Simulation summary

formula  space group  system  experimental value  functional  remark  result
SiS2  Pna21  -  SiS2 (I-42d): volume 21.34 Å³/atom (diffraction)  BLYP  -  volume 24.8 Å³/atom
SrGe2Br5Cl  Cm  -  -  SCAN+rVV10  -  formation energy -1.36 eV/atom
Ta2CrIr  P4/mmm  at 16 GPa  -  HSE06 hybrid DFT  -  volume 14.4 Å³/atom
Mo4CoSi  I422  -  -  DFT (PBEsol)  -  density of states within about 0.2 eV of the Fermi level 0.980 states/eV per atom; shear modulus (Hill average) 113.0 GPa; Young's modulus (Hill average) 297.8 GPa; elastic constant C11 411.4 GPa; elastic constant C12 202.0 GPa; elastic constant C13 213.1 GPa
SrZrPbO5  P-1  -  -  HISS+SOC  -  calculated band gap 3.47 eV
GaIn4As3Bi2  R3m  -  -  DFT (PBEsol)  -  bulk modulus 47 GPa
La2Fe2AlSiC  Cm  -  -  HSE06 hybrid DFT  -  density of states within about 0.4 eV of the Fermi level 0.265 states/eV per atom; shear modulus (Hill average) 53.01 GPa; Young's modulus (Hill average) 132.1 GPa; highest zone-centre vibration of the computed cell 819.3 cm⁻¹; energy of mixing from La2Fe2Al2C and La2Fe2Si2C in the C2/m structure -13.88 meV/atom; Poisson's ratio (Hill average) 0.246
Cd2MgS2Te  P3m1  -  -  r2SCAN meta-GGA  -  electron effective mass 0.17 m_e
LiBiTi2O6  P4mm  -  -  DFT (PBEsol)  doubtful: two programs disagree under PBEsol  static dielectric constant 47.2
Pb4SnSe5  C2/m  -  -  vdW-DF3-opt2  doubtful: it includes the strain energy of another functional's geometry  formation energy -0.55 eV/atom
ScZr4Mg  Cmmm  -  -  HSE06 hybrid DFT  -  volume 23.7 Å³/atom
KRuF6  P312  -  -  DFT (PBEsol)  -  elastic constant C44 10.01 GPa; largest spin moment on one atom 1.727 μB; Poisson's ratio (Hill average) 0.357; longitudinal speed of sound in a polycrystal 2.427 km/s; transverse speed of sound in a polycrystal 1.143 km/s; elastic Debye temperature 143.3 K